{"compound": "BaPbZr2O6", "space_group": "Pmm2", "system": "-3% biaxial strain in the (001) plane, other dimensions held", "method": "HSE06@PBE", "theoretical energy band gap [eV]": 5.1}
{"compound": "scandium gallium aluminum oxide (Sc₂GaAlO₆)", "space_group": "R3", "method": "HSEsol", "theoretical energy band gap [eV]": 6.3}
{"compound": "gallium aluminum nitride (Ga₃AlN₄)", "space_group": "Cm", "system": "(001) plane strained biaxially by +3%, remaining dimensions unchanged", "method": "PBE0@PBE", "theoretical energy band gap [eV]": 3.4, "lab value": "Ga3AlN4 (alloy, P63mc): band gap = 3.95 eV (film, 106 nm, 300 K, spectroscopic ellipsometry)"}
{"compound": "aurous iodide", "space_group": "P6₃mc", "method": "HSE06+D3(BJ)", "theoretical energy band gap [eV]": 0.7}
{"compound": "In₂TeSe", "space_group": "Cm", "system": "+3.38% [001]/[010] shear strain", "method": "PBE0@PBE", "theoretical energy band gap [eV]": 1.4}
{"compound": "dipotassium hexafluorostannate", "space_group": "P-3m1", "method": "HSE06@PBE", "theoretical energy band gap [eV]": 7.4}
{"compound": "tetragonal bismuth(III) oxyiodide", "space_group": "P4/nmm", "method": "r2SCAN+rVV10", "theoretical energy band gap [eV]": 1.9, "lab value": "band gap = 1.76 eV (indirect)"}
{"compound": "sodium lithium chloride (NaLiCl₂)", "space_group": "P4/mmm", "system": "ε_biax = -1.5% in the (001) plane", "method": "r2SCAN", "theoretical energy band gap [eV]": 6.3}
{"compound": "TaMo2GeSi5", "space_group": "Cm", "method": "LDA", "theoretical energy band gap [eV]": 0.0}
{"compound": "NaCsGeCl₆", "space_group": "F-43m", "system": "ε_biax = +1.6% in the (110) plane", "method": "HSE06@PBE", "theoretical energy band gap [eV]": 2.8}
{"compound": "SnSi₄C₅", "space_group": "P3m1", "system": "uniaxial [0001] strain of -1%", "method": "HSE06@PBE", "theoretical energy band gap [eV]": 1.9}
{"compound": "WMo₃S₃Te₅", "space_group": "Pm", "method": "r2SCAN", "theoretical energy band gap [eV]": 0.9}